## Cu2CaO2 (I4_1/amd, tetragonal), +1% (001) biaxial strain
GGA-PBE results
energy relative to the unstrained cell: -0.015 meV/atom

## hexagonal YPdAl (P-62m)
GGA-PBE results
density of states within about 0.2 eV of the Fermi level: 0.699 states/eV per atom

## VNbO5 (Cm, monoclinic), -3.6% (001) biaxial strain
GGA-PBE results
electron effective mass: 1.85 m_e

## ordered Sb2S1.5Te1.5 (C2/m, monoclinic), +0.75% (100) biaxial strain
PBE+D3(BJ) results
computed band gap: 0.0 eV

## TiSnSe4 (P3m1), +2.25% uniaxial strain along [0001]
DFT-LDA results
remark: without LO-TO splitting
highest zone-center phonon: 274 cm-1

## SnVS4, sheet
GGA-PBE results
density of states within about 0.2 eV of the Fermi level: 0.422 states/eV per atom
spin polarisation near the Fermi level: 70.59 %
largest spin moment on one atom: 0.806 μB

## ZnPbTe2 (P3m1, trigonal)
DFT-LDA results
lowest optical phonon at the zone centre (negative if imaginary): 18.18 cm⁻¹

## GeAs2S2Te2 (Imm2, orthorhombic)
r²SCAN results
volume: 25 Å³/atom

## MoP (P63/mmc), started as NiAs type
WC results
density of states within about 0.2 eV of the Fermi level: 0.420 states/eV per atom
mean Fermi velocity: 6.026 10⁵ m/s

## CoIr2Ru (C2/m, monoclinic), biaxially strained by +1.6% in the (001) plane, cell otherwise fixed
GGA-PBE results
magnetic moment: 0.4 μB/atom

## Y2ScAlN4 (P2/m)
GGA-PBE results
remark: doubtful: the gap is so narrow that the bands may be inverted
hole mass (harmonic mean over directions): 0.340 m_e

## Nb2Ti2ZrN5 (R3m, rhombohedral), uniaxial strain ∥ [0001]: -2.4%
r²SCAN results
lattice constant a: 3.115 Å
lattice constant c: 37.30 Å
density: 7.038 g/cm³
mean distance to the nearest neighbour: 2.174 Å
shortest distance from Zr to its first shell of neighbours: 2.245 Å
longest distance from Zr to its first shell of neighbours: 2.246 Å

## BiNaSSe (I4_1md, tetragonal), biaxially strained by -1.5% in the (110) plane, cell otherwise fixed
HSE06@PBE results
remark: doubtful: the k-points may have missed a band edge, or a crossing of bands
computed band gap: 1.0 eV

## LiAsO2 (R-3m, rhombohedral)
GGA-PBE results
bulk modulus: 96 GPa

## ZrVN2 (P-6m2)
AM05 results
density of states within about 0.2 eV of the Fermi level: 0.486 states/eV per atom

## rutile TiO2 (P4_2/mnm, tetragonal), biaxially strained by +1% in the (001) plane, cell otherwise fixed
r²SCAN results
remark: without LO-TO splitting
highest zone-center phonon: 787 cm-1
experiment: unstrained TiO2 (rutile, P42/mnm): highest zone-centre phonon 826 cm⁻¹ (Raman)

## ordered Hf0.5Zr0.5S2 (P-4m2, tetragonal)
GGA-PBEsol results
computed band gap: 0.7 eV

## PbAg3P7 (P2_1/m, monoclinic)
SCAN results
remark: doubtful: it includes the strain energy of another functional's geometry
formation energy: 0.0 eV/atom

## AgMnO2 (P63/mmc), on the lattice of AgNiO2
GGA-PBEsol results
mean distance to the nearest neighbour: 1.970 Å
mean distance from the Mn site to its 6 nearest neighbours: 1.936 Å

## NiPdFe2B2 (Fmm2, orthorhombic), in the unit cell of Fe2CoNiB2
GGA-PBE results
density of states within about 0.2 eV of the Fermi level: 0.715 states/eV per atom
spin polarisation near the Fermi level: -17.36 %
largest spin moment on one atom: 1.819 μB

## HfZrCN (P3m1), +2.4% uniaxial strain along [1-100]
r²SCAN results
mean transverse strain: -0.467 %

## ordered Mg0.25Zn0.75O (I-42m, tetragonal)
r²SCAN results
electron effective mass: 0.25 m_e

## Ga3P2N (Cmc2_1, orthorhombic)
GGA-PBE results
computed band gap: 1.6 eV

## VMg2O4 (Fd-3m, cubic), non-spin-polarized
DFT-LDA results
energy relative to the ferromagnetic start: 184.4 meV per V atom

## In3Ag7 (P3m1, trigonal), biaxially strained by -2.25% in the (0001) plane, cell otherwise fixed
PBE+D3(BJ)+SOC results
density of states within about 0.2 eV of the Fermi level: 0.321 states/eV per atom

## Cu7Pd (Pmm2, orthorhombic)
GGA-PBEsol results
density of states within about 0.2 eV of the Fermi level: 0.329 states/eV per atom

## AgCoCa2 (P4/mmm, tetragonal), +2% (001) biaxial strain
LAK results
magnetic moment: 0.2 μB/atom

## WHfTe4 (P2/m, monoclinic)
r²SCAN results
density of states within about 0.2 eV of the Fermi level: 0.555 states/eV per atom

## Sn2Zn3Ag3 (Pm, monoclinic), -0.5% (010) biaxial strain
r²SCAN results
density of states within about 0.2 eV of the Fermi level: 0.285 states/eV per atom

## PdCo (Pm, monoclinic)
GGA-PBEsol results
density of states within about 0.2 eV of the Fermi level: 1.031 states/eV per atom
spin polarisation near the Fermi level: -71.04 %
largest spin moment on one atom: 1.913 μB
experiment: PdCo (alloy, Fm-3m): ordered moment 2 μB (for Co, neutron diffuse scattering)

## FeCoB2 (Amm2)
GGA-PBE results
longest distance from B to its first shell of neighbours: 1.836 Å

## SnSi5Ge6 (P3m1), +1.5% biaxial strain in the (0001) plane
GGA-PBEsol results
volume: 23 Å³/atom